Computed values

Compound  Symmetry  System  Functional  Volume [Å³ per atom]  measured
HfSiO4  Ima2  at 3 GPa  revTPSS  19  HfSiO4 (I41/amd) at ambient pressure: volume = 10.73 Å³/atom (diffraction)
rhombohedral C5Si4Sn  R3m  -1% isotropic strain within the (10-10) plane  LDA  11  -
Sn2NF4Cl  Pmmm  -  PET-MAD-S 1.6 (machine-learned potential)  20  -
hexagonal AlBP2  P-6m2  -  LDA  19  -